{"compound": "UAsS", "space_group": "P4/nmm", "experimental value": "volume = 20.18 Å³/atom (diffraction)", "method": "SevenNet-l3i5 (machine-learned potential)", "volume [Å3/atom]": 20}